Computed values

B₃Cr₅ (space group I4/mcm); HSE06+D3; net magnetization: 0.37 μB/atom
Cr3Si-type AlNb₃; DFT-PBE; net magnetization: 0.00 μB/atom
eskolaite (Cr₂O₃); PBE+D3 (remark: in its own antiferromagnetic order); net magnetization: 0.00 μB/atom
lawrencite (FeCl2) (space group R-3m); DFT-PBEsol (remark: in its own antiferromagnetic order); net magnetization: 0.00 μB/atom [experiment: saturation moment per atom 1.467 μB (single crystal, in a saturating field, 4.2 K, saturation magnetisation above the metamagnetic transition)]
F₅Mo (space group C2/m); MS2; net magnetization: 0.00 μB/atom
B₆Eu (space group Pm-3m); LAK; net magnetization: 0.99 μB/atom [experiment: net moment 1 μB/atom]
alpha-Si₂U; OFR2 (remark: in its own antiferromagnetic order); net magnetization: 0.00 μB/atom
szomolnokite (FeSO₄·H₂O) (space group C2/c); AM05 (remark: in its own antiferromagnetic order); net magnetization: 0.00 μB/atom
dolerophanite (Cu₂O₅S); RPBE (remark: in its own antiferromagnetic order); net magnetization: 0.00 μB/atom [experiment: CuS0.5O2.5 (alloy, C2/m): saturation moment per atom 0.0575 μB (along b, 1.5 K, neutron diffraction)]
GdMnO3 (space group Pnma); vdW-DF2 (remark: in its own antiferromagnetic order); net magnetization: 0.00 μB/atom
Cr3Ir (space group Pm-3n); MS2 (remark: in its own antiferromagnetic order); net magnetization: 0.00 μB/atom
Nd3Te4 (space group I-43d); HSEsol (remark: 4f moments left out); net magnetization: 0.00 μB/atom
hexagonal GeMn₃; r²SCANh; net magnetization: 0.99 μB/atom [experiment: GeMn3 (D0_22, I4/mmm): saturation moment per atom 0.23 μB (298 K, composition Mn3.4Ge)]
B2 CoZr (space group Pm-3m); r²SCAN+D3; net magnetization: 0.49 μB/atom
EuRu4Sb12 (space group Im-3); B3LYP; net magnetization: 0.41 μB/atom [experiment: saturation moment per atom 0.429 μB (filled skutterudite, single crystal, printed per Eu)]
Si₃V₅ (space group I4/mcm); vdW-DF3-opt2; net magnetization: 0.00 μB/atom
CeOs4P12 (space group Im-3); DFT-HSE06 (remark: in its own antiferromagnetic order); net magnetization: 0.00 μB/atom
hematite (Fe₂O₃); DFT (LDA) (remark: in its own antiferromagnetic order); net magnetization: 0.00 μB/atom [experiment: saturation moment per atom 0.002 μB (α (hematite), in a saturating field, along perpendicular to [111], weak ferromagnetic moment of canted antiferromagnet)]
cubic Laves phase Cr₂Zr; r²SCAN+rVV10 (remark: in its own antiferromagnetic order); net magnetization: 0.00 μB/atom
Fe₄O₅ (space group Cmcm); rVV10 (remark: in its own antiferromagnetic order); net magnetization: 0.00 μB/atom
Heusler GeMnRh₂ (space group Fm-3m); revPBE+D3 (remark: in its own antiferromagnetic order); net magnetization: 0.00 μB/atom [experiment: saturation moment per atom 1.155 μB (saturation magnetisation)]
CaTi2O4-type Cr₂MgO₄; revTPSS (remark: in its own antiferromagnetic order); net magnetization: 0.00 μB/atom
MoOCl2 (space group C2/m); DFT-r2SCAN (remark: in its own antiferromagnetic order); net magnetization: 0.00 μB/atom
covellite CuS (space group P63/mmc); B3LYP; net magnetization: 0.00 μB/atom